DFT results

CaFeC2 [Amm2] by r2SCAN => density 3.79 g/cm³, cohesive energy 5.56 eV/atom
NaCr2O5 [C2/c] by r2SCAN+U => formation energy -1.97 eV/atom
potassium digermanate [Pbcn], spin-unpolarized by r2SCAN+U => volume 17.8 Å³/atom
K7As3 [P63/mmc] by HSE06 => magnetic moment 0.00 μB/atom
Li2AgF4 [P21/c] by r2SCAN => density 4.20 g/cm³, cohesive energy 3.68 eV/atom
Ni4CoO5 [I4/m] by r2SCAN+U => volume 9.2 Å³/atom
zirconium dichloride [Pmmn] by r2SCAN+D4 => volume 23.0 Å³/atom [measured: ZrCl2 (R3m): volume = 21.33 Å³/atom (diffraction)]
K5Ni2F11 [P4mm] by r2SCAN+U => formation energy -2.54 eV/atom
Li2CoMn3O8 [R-3m] by spin-polarised G₀W₀@HSE06 (with PBE+U's spin-orbit coupling added) => splitting of the conduction edge between the spins by G0W0 from HSE06 with spin-orbit coupling 0.24 eV, band gap by G0W0 from HSE06 with spin-orbit coupling 2.06 eV, margin from the conduction edge up to the lowest empty d level by G0W0 from HSE06 with spin-orbit coupling 0.00 eV
iron oxybromide [P21/c] by r2SCAN+rVV10 => magnetic moment 0.00 μB/atom
Ca2LuI6 [P2/m] by r2SCAN+rVV10 => formation energy -1.63 eV/atom
cubic NpPd3 by PBE => magnetic moment 0.00 μB/atom
CaMnGe [P4/nmm] by PBE => largest atomic moment 3.32 μB, magnetisation 0.00 T, size of the spin polarisation at Fermi level 0.0 %, lead of parallel spins over the best other order -224 meV per magnetic atom [measured: ordered moment = 3.34 μB (for Mn, by neutron diffraction, where another study found 3.8 μB)]
BaCaTc2O6 [Pmn21] by r2SCAN => largest atomic moment 1.49 μB, magnetisation 0.00 T, lead of parallel spins over the best other order -311 meV per magnetic atom
CsMo3Te6 [P-1] by r2SCAN+rVV10 => formation energy -0.46 eV/atom
RbBi2IF6 [C2/m] by r2SCAN+rVV10 => volume 18.7 Å³/atom
PtAuF6 [C2/c] by r2SCAN => density 7.42 g/cm³, energy above competing phases 10 meV/atom, cohesive energy 3.10 eV/atom
hematite (ferric oxide) by HSE06+D3 => formation energy -1.77 eV/atom [measured: formation enthalpy = -821.3 kJ/mol (α, 298 K)]
strontium metavanadate [C2/c] by r2SCAN => formation energy -2.80 eV/atom
Sr2LuVO6 [Cmc21] by r2SCAN => shear modulus 29 GPa, Young's modulus 76 GPa
NdNiGa [P-62m] by PBE => volume 19.3 Å³/atom
MnMoO4·H2O [P-1] by r2SCAN+U+rVV10 => density 3.85 g/cm³, energy above competing phases 26 meV/atom
lithium orthothiostannate [I41/a] by r2SCAN => calculated band gap 2.51 eV [measured: Li4SnS4 (orthorhombic, Pnma): band gap = 3.54 eV]
aluminum phosphate [Fddd], compare: structure by PBE => volume in PBE 21.43 Å³ per atom, formation energy in PBE -2.617 eV per atom [measured: AlPO4 (P3221): volume = 12.88 Å³/atom (298 K, diffraction); AlPO4 (phase not stated): formation enthalpy = -1733.8 kJ/mol (single crystal, 298 K)]
InNbS2 [P-6m2] by r2SCAN+rVV10 => formation energy -1.02 eV/atom
Na3P [Fm-3m] by HSE06 => calculated least direct gap 1.42 eV
Co3SnGeS2 [R-3m] by r2SCAN => volume 14.4 Å³/atom
Sr3CoO4 [C2/c] by r2SCAN+U (remark: the magnetic order is undecided) => magnetic moment 0.38 μB/atom
CdZn2P2 [P-3m1] by r2SCAN+rVV10 => formation energy -0.19 eV/atom
KIrO3 [Cmcm] by r2SCAN => formation energy -1.20 eV/atom
AgBiTe2 [R-3m] by HSE06 => calculated band gap 0.36 eV [measured: AgBiTe2 (rocksalt (B1), Fm-3m): band gap = 0.3 eV]
Rb2PbTa2O7 [I4/mmm] by r2SCAN => shear modulus 51.1 GPa, Young's modulus 130 GPa